First-principles data

Task: estimate the r2SCAN+rVV10 result for GaN:Mg,Si (25 and 25 cat%, respectively), layered hexagonal structure with the layers fixed flat (zero external stress, random alloy modelled by one Ga₂₄Mg₁₂Si₁₂N₄₈ SQS) (remark: not checked against measurements).
Answer: lattice parameter a 3.311 Å and unit-cell dimension along the c axis 4.451 Å

Task: estimate the hybrid DFT (HSE06) result for Er on Ge's site in diamond-cubic Ge (Fd-3m) (remark: an unsure finite-size correction; not converged with the cell's size; spin-orbit coupling matters here, and is left out; a charge may not be stable; this method missed its lab check; 4f levels left out).
Answer: (+/0) CTL above the VBM 0.01 eV and (+/0) CTL below the CBM 0.75 eV

Task: estimate the ωB97X-D3(BJ) result for gaseous Mg(O2CH)2⁺ (doublet, rearranged, cation of: bis(formato)magnesium).
Answer: zero-point energy 1.252 eV

Q: What does r2SCAN-D4//ωB97X-D3(BJ) give for the gas-phase dissociation ZnMe(Me-amd) → Zn(Me-amd) + CH3 (Me-amd: N,N'-dimethylacetamidinato) (remark: not checked against measurements)?
A: The BDE(0 K) is 2.92 eV.

Task: estimate the DD-r2SCAN result for Ru at the Zr position in monoclinic O₂Zr (total magnetic moment 0 μB for q = -2 and 1 μB for q = -3) (remark: a lower electronic state was found; one charge is never the lowest (negative U); one vibration describes it poorly; the host also self-traps holes; from an extrapolated curve; such barriers missed their lab check, and real ones can be far lower).
Answer: Marcus-theory energy barrier to hole capture, initial charge -3 1.03 eV

Q: What does rev-vdW-DF2 give for CH₂C(ads) → CHC(ads) + H(ads) on the Rh(211) surface?
A: The carbon-hydrogen distance in the activated complex (bond being broken) is 1.56 Å, the magnitude of the TS imaginary frequency with the slab atoms held fixed is 828 cm-1, the Bader charge on the adsorbate in the transition state (net) is -0.44 e and the ΔE_ZPE‡ for the forward reaction is -0.11 eV.

Q: What does DFT-LDA give for polar orthorhombic (Pca21) HfO₂ ((111) film, ε_biax = -1%, homogeneous ferroelectric switching with a tetragonal intermediate structure) (remark: the same calculation in r2SCAN+rVV10 missed its lab check; real films switch at far lower fields)?
A: The homogeneous-switching coercive field from the path's steepest slope, forward is 18.8 MV/cm and the homogeneous-switching coercive field from the path's steepest slope, backward is 18.8 MV/cm.

Task: estimate the DFT (PBEsol) result for the band of the bend of SiH bonded to Ge (mixed with the bend of H bonded to two Si; one mode per cell) at the reacting site after the step SiH2Cl* → SiH* + HCl(g) (at two bonded surface atoms (Ge-SiH2Cl and Ge-H)) on otherwise hydrogen-terminated Si(110) surface (1.3 nm² surface cell) (remark: not checked against measurements; the product may have lower forms).
Answer: per-cell infrared absorption intensity for light polarized normal to the surface 2.0 km/mol

Task: estimate the DFT (r2SCAN) result for ZrO₂, tetragonal, S.G. P42/nmc, 6.25% of cation sites occupied by Ge (polar-phase (001) in-plane lattice, ε_∥ = -1%, this phase in its lowest-energy epitaxial orientation, single quasirandom Zr₃₀Ge₂O₆₄ supercell) (remark: the same calculation in r2SCAN+rVV10 missed its lab check).
Answer: ⟨ε^S⟩, static relative permittivity 40.8, static permittivity normal to the film at fixed strain, with its fourfold axis in the film's plane 53.1, smallest principal component of the clamped static dielectric tensor 18.4, intermediate principal component of the static permittivity tensor (clamped) 50.5 and maximum principal static dielectric constant, strain-clamped 53.6

Task: estimate the ωB97M-V without VV10//ωB97X-D3(BJ) result for gaseous IrMeCl2 (name: dichloro(methyl)iridium).
Answer: μ 1.20 D

Q: What does r2SCAN+rVV10 give for a surface O atom (bonded to H and Zn, and to In of the adsorbate; donating an H bond to O; 0.5 Å above the adsorbate-free surface's top heavy atom) beside the adsorbed product of the step O-H* + InMe3 → O-InMe2* + CH4 on hydroxylated wurtzite ZnO(0001) (5.6 bridging OH/nm²) (θ = 0.92 nm⁻²) (remark: the slab has an unscreened polarization field; the product may have lower forms)?
A: The internuclear distance of the oxygen-hydrogen bond is 0.97 Å, the internuclear distance of the oxygen-zinc bond is 1.96 Å, the O–In(ads) bond length is 2.18 Å and the H···A contact length of the donated hydrogen bond (A = O) is 2.06 Å.

Task: estimate the DFT (r2SCAN) result for B₂CLu (Pbam) (with b the longest axis and c the shortest).
Answer: lattice parameter a 6.664 Å, lattice constant b 6.769 Å and length of lattice vector c 3.575 Å
As measured, it has a = 6.743 Å (single-crystal and powder X-ray diffraction, on the paper's own axes).

Task: estimate the DLPNO-CCSD(T)/CBS//B3LYP-D4 plus ωB97M-V/SMD solvation result for Ge-H bond cleavage in GeH₂(SiH₃)-H (SiGe cluster model) by aqueous HF (direct reaction in 1 M etchant without forming an adduct, 3 extra explicit solvent waters) (remark: this method missed its lab check; the change with temperature is unreliable; ωB97M-V's barriers for Ge and SiGe are far above those from measured etch rates).
Answer: log₁₀(k_TST/s⁻¹) per bond (80 °C, [etchant] = 1 M) -13.2

Task: estimate the ωB97M-V//PBE0-D3(BJ) result for the gas-phase reaction SnI3 → SnI2 + I.
Answer: ΔH_diss(298 K) of the bond 92.3 kJ/mol, ΔG (298 K, 1 bar) 55 kJ/mol, ΔG (500 K, 1 bar) 28 kJ/mol and ΔG (700 K, 1 bar) 1 kJ/mol

Q: What does ωB97M-V/SMD//B3LYP-D4 give for the TS2 structure on the Si–O cleavage pathway of Si(OH)₂F-OSiH₃ (a molecular model of SiO₂) reacting with NH₃ in water (3 further explicit waters, etchant at 1 mol/L, associative path; at this point: Si-O forms)?
A: The WBI of the Si–O bond to the leaving group is 0.62, the q_IAO(central Si) is 1.90 e, the q_IAO(leaving O) is -1.00 e and the Wiberg bond order (WBO) of the forming silicon–oxygen bond is 0.05.

Task: estimate the r2SCAN on r2SCAN+rVV10 geometries result for a surface Ga atom (bonded to 3 O, and to O of the adsorbate; 1.2 Å below the adsorbate-free surface's top heavy atom) beside reacted MeOH (split into CH3O (on Ga) and H (on O)) on amorphous InGaZnO4 with 6.9 OH per nm² (coverage 0.86 per nm²) (remark: one small patch, and a learned potential made the glass; the surface is metastable, as it has a lower form; other products may be lower).
Answer: Bader effective charge of gallium in the ground state 1.90 e and Bader charge of Ga with the core hole (hole charge included) 2.29 e

Task: estimate the HSE06 + transition-state theory with a kT/h prefactor result for a regular Al-O bond near the interface of Al2O3 on Ga-terminated GaAs(001) (1.2 Å into the amorphous Al2O3 from interface 1, the upper cation-terminated (001) face of GaAs against Al2O3, total charge 0, reaction: Al-O + HF → Al-F + H-O) (remark: one path at one site in one model; the bonds that change differ from those named; may include a change elsewhere in the stack; not checked against measurements).
Answer: log10 of the reverse-reaction rate per second with zero-point vibrational energy correction, 125 °C -6.3 and log10 of the reverse-reaction rate per second with zero-point vibrational energy correction, 400 °C 1.8

Q: What does DFT (r2SCAN) give for an O atom (bonded to 1 In and 2 Ga; 3.91 Å from the defect) at interstitial H (charge -1; as H on metal; nearest metals Ga at 1.6 Å, In at 2.2 Å, Ga at 3.0 Å, Zn at 3.0 Å and Ga at 3.3 Å) in In-Ga-Zn oxide (amorphous, 2:3:1 metal atomic ratio) (remark: such values missed their lab check; a learned potential made the glass; usually not the lowest form at this charge; includes a lasting rearrangement of the glass)?
A: The C_Q(¹⁷O) is 4.82 MHz and the electric-field-gradient (EFG) asymmetry η is 0.73.

Q: What does r2SCAN+rVV10 give for an O atom (bonded to H and C, and to Ti of the surface) of intact adsorbed EtOH on pristine C54 TiSi₂(001) (θ = 0.64 nm⁻²) (remark: the thin slab distorts; the surface is metastable, as it has a lower form)?
A: The internuclear distance of the oxygen-hydrogen bond is 0.97 Å, the internuclear distance of the oxygen-carbon bond is 1.45 Å, the adsorbate–substrate bond distance d(O–Ti) is 2.14 Å and the Δz above the uppermost heavy atom of the adsorbate-free surface is 2.2 Å.

Task: estimate the hybrid DFT (HSE06) result for P21/c HfO₂ with 12.5% of the cations replaced by Tb, charge-balanced by O vacancies at 3.12% site concentration (zero external stress, random alloy modelled by one Hf₂₈Tb₄O₆₂ SQS) (remark: not checked against measurements).
Answer: ε_∞ (mean) 4.17

Task: estimate the DFT (r2SCAN) result for SiGe (F-43m) with a substitutional gallium concentration of 1.5×10²¹ cm⁻³ (6.25% of the germanium sublattice) (periodically doped ordered alloy, neutral impurities, r2SCAN cell parameters from before doping, excluding SOC) (remark: not checked against measurements).
Answer: VBM shift upon doping, with host-core alignment 0.177 eV, unfolded weight at the valence band edge E_v 96 %, atom-projected weight of Ga at the valence band edge E_V 6.0 %, host-core-aligned shift of the conduction band minimum (CBM) with doping 0.105 eV, spectral weight retained by the conduction band edge 99 % and Ga share of the CB edge 2.4 %

Task: estimate the BEEF-vdW on rev-vdW-DF2 geometries result for an ordered monolayer of the thiol C10H5F17S (R-SH → RS* + ½ H2, R = 1H,1H,2H,2H-perfluorodecyl) on clean Ta(110) (areal density 3.72 nm⁻², 2-molecule supercell) (remark: this kind of calculation missed its lab check; such changes were mostly too negative).
Answer: overlayer-induced change in work function ΔW -0.09 eV

Task: estimate the rev-vdW-DF2 result for the reaction CHCCHCHCC* + O* → CCCHCHCC* + OH* on Mo(111) (remark: not checked against measurements).
Answer: reaction energy for separately adsorbed reactants and products 0.40 eV

Task: estimate the r2SCAN molecular dynamics result for one impact of a neutral 5 eV F atom on rearranged form of amorphous SiO2 with F (incident along the normal, aimed at a point 0.1 Å from the highest Si atom, on a line that passes 0.89 Å from F 0.8 Å above the top and 0.10 Å from Si 0.4 Å below the top, slab at 0 K, depths below the host's highest atom, negative above it) (remark: one trajectory, not a mean; a learned potential made the glass).
Answer: ΔE_pot at 1.3 fs -0.03 eV, ΔE_pot at 10.1 fs -0.07 eV, ΔE_pot at 19 fs 0.53 eV, ΔE_pot at 24.8 fs 1.69 eV, ΔE_pot at 32.3 fs 0.63 eV and ΔE_pot at 47 fs 1.00 eV